First-principles data

F4Xe (P21/c) by r²SCAN+D4 -> magnitude of the lattice energy 61.0 kJ/mol
K2O4S (Fd-3m) by r²SCAN -> volume per atom 14.8 Å³ per atom [experiment: K2O4S (Pnma): volume = 15.17 Å³/atom (15 K, diffraction)]
BiO4Os (C2/c) by HSE -> net magnetic moment μ 0.00 μB per atom
ClPdS (C2/m) by r²SCAN+rVV10 -> volume per atom 21.1 Å³ per atom
PbCdF6 (R-3) by r²SCAN+rVV10 -> bulk modulus 30 GPa
spinel MgO4Rh2, NSP calculation by GGA-PBE -> volume per atom 11.4 Å³ per atom [experiment: MgO4Rh2 (Fd-3m): volume = 11.08 Å³/atom (diffraction)]
Hf2Co3Ni3Si4 (P6/mmm) by r²SCAN (remark: the magnetic order is undecided) -> maximum on-site magnetic moment 0.07 Bohr magnetons, saturation magnetisation μ_0M_s 0.02 T, absolute spin polarisation at the Fermi level 12 %, energy gain of the FM state over the most stable alternative spin configuration 0.0 meV per magnetic atom
RbCu3V4O12 (Im-3) by r²SCAN -> net magnetic moment μ 0.00 μB per atom
Na2O2 (Immm) by r²SCAN+rVV10 -> E_form -1.22 eV atom⁻¹ [experiment: Na2O2 (P-62m): formation enthalpy = -510.9 kJ/mol (298 K)]
Zr3O4S2 (I4/mmm) by r²SCAN -> shear elastic modulus 104 GPa, Young's modulus 266 GPa
Br6K2Sb (P21/c) by r²SCAN -> net magnetic moment μ 0.00 μB per atom
Co4Cu3O12 (Im-3), NSP calculation by GGA-PBE -> shear elastic modulus 97 GPa, Young's modulus 251 GPa